antimony tritelluride (Sb2Te3), 2D sheet
functional: HSE06
calculated band gap: 0.99 eV

germanium difluoride (GeF2) [P212121], ε_biax = -4.5% in the (100) plane, all other strains zero
functional: HSE06@PBE
calculated band gap: 5.19 eV

KLaZrTiO6 [I-4], +1.5% biaxial strain in the (001) plane
functional: HSE03
calculated band gap: 3.72 eV

ordered W0.5Mo0.5Se2 [P-6m2], biaxial ε∥ = -1.6%, (0001) plane
functional: PBE0@PBE
calculated band gap: 1.90 eV
experiment: W0.5Mo0.5Se2 (monolayer, P63/mmc): optical gap 1.65 eV (monolayer, 12 K, photoluminescence)

Li2GaAlO4 [C2/m], biaxial ε∥ = +3%, (001) plane
functional: PBEsol
calculated band gap: 4.25 eV

Cd3In [Immm], +0.8% uniaxial strain along [100]
functional: r2SCAN
calculated band gap: 0.00 eV

BaSrZr2O6 [R3m]
functional: HSE06@PBE
calculated band gap: 5.20 eV

Ti4ZnSnN2 [P-6m2], biaxial ε∥ = +0.5%, (0001) plane
functional: PBE
calculated band gap: 0.00 eV

tetragonal perovskite lead titanium oxide
functional: GW (G₀W₀@PBE)
calculated band gap: 3.50 eV

InGaAl4N6 [Cm]
functional: HSE06@PBE
calculated band gap: 3.71 eV

Sr2TiSnO6 [Pmm2], on the lattice of Ba2TiSnO6
functional: PBE
calculated band gap: 1.87 eV

Mg2Cd4ZnSe7 [R3m], under uniaxial strain of +2% in the [0001] direction
functional: PBEsol
calculated band gap: 0.78 eV

Ta2Nb2OSe7, sheet
functional: PBE
calculated band gap: 0.00 eV

AgScSSe [Cc]
functional: PBEsol
calculated band gap: 1.55 eV

Heusler TiCo2Sn [Fm-3m], under an applied pressure of 3 GPa
functional: PBE
calculated band gap: 0.00 eV

manganese distannide (MnSn2) [I4/mcm], ε_biax = -2.25% in the (100) plane, all other strains zero
functional: LAK
calculated band gap: 0.00 eV

MgZnTe2O8 [P2]
functional: HSE06@PBE
calculated band gap: 2.78 eV

zinc-blende cadmium(II) oxide
functional: PBEsol0
calculated band gap: 1.59 eV
experiment: CdO (Fm-3m): optical gap 2.5 eV (direct)

AgCuSnBi [P3m1]
functional: r2SCAN+rVV10
calculated band gap: 0.00 eV

ordered ZnS0.5Se0.5 [P3m1]
functional: PBE
calculated band gap: 1.34 eV

Tl4TiSnF12 [P-3m1]
functional: HSEsol
calculated band gap: 4.84 eV

In5PAs4 [I-4m2]
functional: HSE06
calculated band gap: 0.30 eV

Mg2HgIn2Pb [Pm], biaxial ε∥ = -1%, (010) plane
functional: PBEsol
calculated band gap: 0.00 eV

ZnCr2O4 [Fd-3m], -2.4% biaxial strain in the (001) plane
functional: r2SCAN
remark: not the ground state
calculated band gap: 1.98 eV

edgarbaileyite (Hg6Si2O7), under uniaxial strain of +0.8% in the [100] direction
functional: PBE+D3(BJ)
calculated band gap: 1.26 eV

CuSbS2O8 [Pm], ε_biax = -2.4% in the (001) plane, all other strains zero
functional: PBEsol
calculated band gap: 0.00 eV

Mg2CdZnO4 [P3m1], under an applied pressure of 1.5 GPa
functional: GW (G₀W₀@PBEsol)
calculated band gap: 2.18 eV

rutile niobium dioxide, under an applied pressure of 2 GPa
functional: PBE
calculated band gap: 0.00 eV
experiment: NbO2 (I41/a) at ambient pressure: band gap 0.88 eV

ordered Sn0.5Ge0.25Si0.25 [Pmm2], under uniaxial strain of +1% in the [001] direction
functional: PW91
calculated band gap: 0.00 eV

SnSiO4 [C2], -2% uniaxial strain along [001]
functional: PBE
calculated band gap: 2.91 eV

chalcopyrite MgSnAs2
functional: PBE
calculated band gap: 0.55 eV

NaLaMoO5 [P4/nmm], under an applied pressure of 3 GPa
functional: HSE06@PBE
calculated band gap: 4.80 eV